According to DFT-PBEsol, Br3Cs2K (space group P-3m1) has an atomic volume of 42.6 A^3/atom.
At the DFT-PBEsol level, Ga3LaNi (space group I4mm) shows an atomic volume of 18.3 A^3/atom.
According to HSE12, Mg3N2 (space group P63/mmc) has an atomic volume of 12.4 A^3/atom.
According to PET-MAD-S 1.6 (machine-learned potential), SiTiZr (space group P4/nmm) has an atomic volume of 17.8 A^3/atom.
According to DFT-r2SCAN, Cu2HgSSnTe3 (space group Cm) has an atomic volume of 27.8 A^3/atom.
According to PET-MAD-S 1.6 (machine-learned potential), Br4Cs3Fr (space group Cmmm) has an atomic volume of 49.9 A^3/atom.
According to MACE-MPA-0+D3(BJ) (machine-learned potential), Cs2Mg2S4Sr (space group C2/m) has an atomic volume of 29.2 A^3/atom.
According to revTPSS, B27 SiTi has an atomic volume of 14.5 A^3/atom.
At the DFT-PBEsol level, ordered In0.4Ga0.6Sb (space group R3m) shows an atomic volume of 31.0 A^3/atom.
At the DFT-PBEsol level, ordered Hg0.75Cd0.25S0.5Se0.5 (space group Cmm2) shows an atomic volume of 26.9 A^3/atom.
According to PET-MAD-S 1.6 (machine-learned potential), C4Hf2SiTi (space group P3m1) has an atomic volume of 13.8 A^3/atom.
At the DFT-r2SCAN level, CaNbB4 (space group P6/mmm) shows an atomic volume of 10.4 A^3/atom.
At the DFT-HSE06 level, KLi2F3 (space group Immm) (+0.8% biaxial strain in the (010) plane) shows an atomic volume of 11.7 A^3/atom.
According to PET-OMat-S (machine-learned potential), GaBr2I (space group P63/mmc) (-1.5% biaxial strain in the (11-20) plane) has an atomic volume of 42.7 A^3/atom.
At the MEAM (force field) level, body-centered cubic Li shows an atomic volume of 22.0 A^3/atom. Measurements on it find a volume of 21.63 Å³/atom (293 K, diffraction).
At the PET-MAD-S 1.6 (machine-learned potential) level, ordered Ga0.5Al0.5O (space group R-3m) (uniaxial [1-100] strain of +2.4%) shows an atomic volume of 10.4 A^3/atom.
At the DFT-PBEsol level, Cu3PS4 (space group Pmn21) (+0.8% biaxial strain in the (001) plane) shows an atomic volume of 16.9 A^3/atom. As measured, unstrained Cu3PS4 (Pmn21) has a volume of 17.52 Å³/atom (diffraction).
According to DFT-r2SCAN, full-Heusler Co2GaTi has an atomic volume of 12.1 A^3/atom. Experimentally, Co2GaTi (Fm-3m) has a volume of 12.47 Å³/atom (diffraction).
According to DFT-HSE06, AsIn2Sc4Te (space group Cmmm) has an atomic volume of 24.2 A^3/atom.
According to DFT-PBEsol, CaO6TaV (space group Cm) has an atomic volume of 12.9 A^3/atom.
According to DFT-PBEsol, Rb2Cu2HfS4 (space group C222) has an atomic volume of 23.3 A^3/atom.
At the DFT-r2SCAN level, SSe2Y2 (space group P-1) shows an atomic volume of 27.9 A^3/atom.
At the PET-MAD-S 1.6 (machine-learned potential) level, AlV2 (space group Cmcm) shows an atomic volume of 13.8 A^3/atom.
At the DFT-PBEsol level, Hf3Co4Zn (space group R-3m) shows an atomic volume of 14.2 A^3/atom.